crystal  symmetry  system  functional  remark  volume per atom [A^3/atom]  experiment
MnP-type NiSi  No. 62  (001) in-plane biaxial strain of +1%  MACE-MPA-0 (machine-learned potential)  -  12.2  unstrained NiSi (Pnma): volume 12.09 Å³/atom (diffraction)
GeSi$_3$  No. 156  -  PET-MAD-S 1.6 (machine-learned potential)  -  20.8  -
CeYAl$_4$  No. 216  -  PBE  -  20.7  -
Nb$_3$VC$_4$  No. 221  -  rev-vdW-DF2  -  10.9  -
In$_2$PAs  No. 115  -  r2SCAN  -  27.1  -
HfMoCN  No. 156  -  rev-vdW-DF2  -  11.5  -
Ba$_2$CoS$_2$Br$_2$  No. 139  nonmagnetic calculation  PBE  -  27.3  -
MnAl  No. 221  -  r2SCAN  doubtful  14.0  -
PbSi5C6  P31m  -  PBEsol  -  11.4  -
HfZr$_2$S$_6$  No. 139  -  PBEsol  -  19.6  -
SrAl$_2$TiO$_6$  No. 123  -  SevenNet-l3i5 (machine-learned potential)  -  10.0  -
rock-salt ScN  Fm-3m  +2% biaxial strain in the (111) plane  PBEsol  -  11.5  unstrained ScN (Fm-3m): volume 11.39 Å³/atom (diffraction)